Cu3Si (Pm-3m) (on the lattice of Cu3Ge) was studied in r²SCAN (remark: without LO-TO splitting), where its highest optical phonon frequency at Γ equals 238 cm-1.

AlRuTa (Imma) was studied in PET-OMat-S (machine-learned potential) (remark: without LO-TO splitting), where its highest optical phonon frequency at Γ equals 509 cm-1.

NW2 (P63/mmc) (-0.8% biaxial strain in the (0001) plane) was studied in r²SCAN (remark: without LO-TO splitting), where its highest optical phonon frequency at Γ equals 581 cm-1.

Within PET-OMat-S (machine-learned potential), AlGa3P4 (P3m1) (remark: without LO-TO splitting) is found to have a highest optical phonon frequency at Γ of 433 cm-1.

Within MACE-MPA-0 (machine-learned potential), Cd3Se4Sn (I-42m) (+2% uniaxial strain along [100]) (remark: without LO-TO splitting) is found to have a highest optical phonon frequency at Γ of 152 cm-1.

Within r²SCAN, AuNiPd4 (P4/mmm) (remark: without LO-TO splitting) is found to have a highest optical phonon frequency at Γ of 233 cm-1.

Within GGA-PBEsol, HNa (R3m) (remark: without LO-TO splitting) is found to have a highest optical phonon frequency at Γ of 917 cm-1. Experiment gives HNa (Fm-3m) a highest zone-centre phonon of 500.3 cm⁻¹ (powder, zone-centre TO phonon).

Within SevenNet-0 (machine-learned potential), GeMg3Se8Zn3 (C2/m) (remark: without LO-TO splitting) is found to have a highest optical phonon frequency at Γ of 266 cm-1.